Computed values

At the DFT-PBEsol level, lithium manganese gallium oxide (Li2Mn3GaO8) (R-3m, No. 166) (at 12 GPa) shows a V/N of 8.9 Å3/atom. At the DFT-PBEsol level, cadmium sulfide (CdS) (P63mc, No. 186) shows a V/N of 24.8 Å3/atom. Measurements on CdS (F-43m) find a volume of 24.81 Å³/atom (diffraction). At the DFT-r2SCAN level, magnesium cadmium oxide (Mg5Cd2O7) (C2/m, No. 12) shows a V/N of 10.5 Å3/atom. According to DFT-PBE, intermetallic Ag2In (P63/mmc, No. 194) (at 6 GPa) has a V/N of 18.4 Å3/atom. At the SevenNet-l3i5 (machine-learned potential) level, ZnSiN2 (P3m1) shows a V/N of 10.8 Å3/atom. According to PET-OMat-S (machine-learned potential), ordered Ta0.5Nb0.5N (P3m1, No. 156) (at 2.5 GPa) has a V/N of 13.2 Å3/atom. According to DFT-PBEsol, Fe2AsBr (P-6m2, No. 187) (at 10 GPa) has a V/N of 14.4 Å3/atom. According to rVV10, ordered MoSe0.75Te1.25 (Pm, No. 6) (+1% uniaxial strain along [010]) has a V/N of 24.8 Å3/atom. At the DFT-PBE level, lanthanum titanium oxide (LaTiO3) (P3m1, No. 156) shows a V/N of 13.5 Å3/atom. In experiments on LaTiO3 (Pm-3m), the volume is 12.05 Å³/atom (diffraction). According to DFT-PBEsol, TiPtSi (F-43m) has a V/N of 16.6 Å3/atom. According to DFT (LDA), tantalum oxide (Ta2O5) (Pmm2, No. 25) (at 5 GPa) has a V/N of 11.9 Å3/atom. When Ta2O5 (Pmmm) at ambient pressure is measured, the volume is 12.73 Å³/atom (diffraction). According to PW91, Ba2PbGeF12 (C2/m, No. 12) (-1.5% uniaxial strain along [010]) has a V/N of 15.5 Å3/atom. At the DFT-r2SCAN level, intermetallic PdSn4 (Ccce, No. 68) shows a V/N of 24.2 Å3/atom. In the lab, it shows a volume of 23.55 Å³/atom (diffraction). According to PBE+D3(BJ), W4S7Se (P3m1) (+2.4% biaxial strain in the (0001) plane) has a V/N of 18.4 Å3/atom. At the PET-OMat-S+D3(BJ) (machine-learned potential) level, thallium telluride (Tl2Te5) (I4/m, No. 87) (+0.8% biaxial strain in the (110) plane) shows a V/N of 34.1 Å3/atom. According to GFN1-xTB (tight binding), Ge9C (Cm, No. 8) has a V/N of 21.7 Å3/atom. At the optB86b-vdW level, t-Te (-0.5% uniaxial strain along [1-100]) shows a V/N of 33.3 Å3/atom. In the lab, unstrained Te (P3121) shows a volume of 33.94 Å³/atom (diffraction). According to DFT-PBEsol, Ni5Ge3 (C2/c) (+2% uniaxial strain along [001]) has a V/N of 12.1 Å3/atom. According to GFN1-xTB (tight binding), cobalt nickel silicide (Co3NiSi8) (Cmmm, No. 65) (at 10 GPa) has a V/N of 13.1 Å3/atom. According to DFT-PBE, rock-salt PbTe (Fm-3m) has a V/N of 35.4 Å3/atom. Experimentally, it has a volume of 33.36 Å³/atom (120 K, diffraction). At the SevenNet-l3i5 (machine-learned potential) level, ε-Cu3Sn (Pmmn, No. 59) shows a V/N of 14.4 Å3/atom. Experimentally, it has a volume of 14.05 Å³/atom (diffraction). At the WC level, tungsten phosphide (WP) (P-6m2, No. 187) (-3% biaxial strain in the (0001) plane) shows a V/N of 13.8 Å3/atom. In the lab, unstrained WP (Pnma) shows a volume of 14.39 Å³/atom (diffraction). According to MACE-MPA-0 (machine-learned potential), Ba2RuVO6 (P4/mmm) (+1% uniaxial strain along [110]) has a V/N of 13.2 Å3/atom. According to DFT-PBE, chromium iron antimonide (CrFe4Sb10) (P2/m, No. 10) has a V/N of 21.0 Å3/atom. According to PBE+D3(BJ), tin magnesium oxide (Sn5MgO6) (P4mm, No. 99) has a V/N of 17.3 Å3/atom. At the CHGNet 0.3.0 (machine-learned potential) level, Fe3Ni2 (C2/m) shows a V/N of 11.4 Å3/atom. According to PET-OMat-S (machine-learned potential), InAlAsP (Pmm2, No. 25) has a V/N of 24.8 Å3/atom. At the DFT-PBE level, barium titanium oxide (Ba3Ti3O8) (C2/m, No. 12) (-1% uniaxial strain along [100]) shows a V/N of 14.3 Å3/atom. According to DFT-PBEsol, SrTaSn2Si2 (Amm2) has a V/N of 22.5 Å3/atom. According to DFT-PBE, Hf4C3N (Pm-3m, No. 221) (+1.6% biaxial strain in the (001) plane) has a V/N of 12.6 Å3/atom. According to DFT-PBEsol, Sn6C5Ge (Pmm2, No. 25) has a V/N of 17.5 Å3/atom. According to SevenNet-0 (machine-learned potential), lead hafnium titanium sulfide (Pb2HfTiS6) (Pmm2, No. 25) (remark: doubtful: it relaxed to a cell whose proportions differ from the given one's by over 8%) has a V/N of 24.2 Å3/atom.